Simulation summary

According to r²SCAN, ilmenite-type MgGeO3 [R-3] has an elastic constant C33 of 313.9 GPa, an elastic constant C44 of 91.71 GPa, a Poisson's ratio (Hill average) of 0.259, a longitudinal speed of sound in a polycrystal of 8.180 km/s, a transverse speed of sound in a polycrystal of 4.662 km/s and an elastic Debye temperature of 723.5 K. Measurements on it find a longitudinal speed of sound of 7.97 km/s (ilmenite structure, polycrystal) and a transverse speed of sound of 4.21 km/s (ilmenite structure, polycrystal).
At the revPBE+D3(BJ) level, KLiBr₃ [#167] (remark: doubtful: it includes the strain energy of another functional's geometry) shows a formation energy of -1.46 eV/atom.
According to PBE, LaLuAl₂O₆ [#155] has a formation energy of -3.25 eV/atom.
At the BLYP level, Zr2Rh [I4/mcm] shows a volume of 20.7 Å³/atom.
According to PBE, NbRuCoAl [#99] has a volume of 14.0 Å³/atom.
At the HSE06@PBE level, WSSe [#187] shows a theoretical smallest direct gap of 1.538 eV. Measurements on WSSe (alloy, P63/mmc) find an optical gap of 1.77 eV (1 layer, micro-photoluminescence peak).
According to PBEsol, Zr3Sc [Pm-3m] (+1.12% shear strain between [110] and [001]) has a theoretical band gap of 0.00 eV.
According to PBEsol, HfMoO₅ [#31] has a longest distance from O to its first shell of neighbours of 2.037 Å.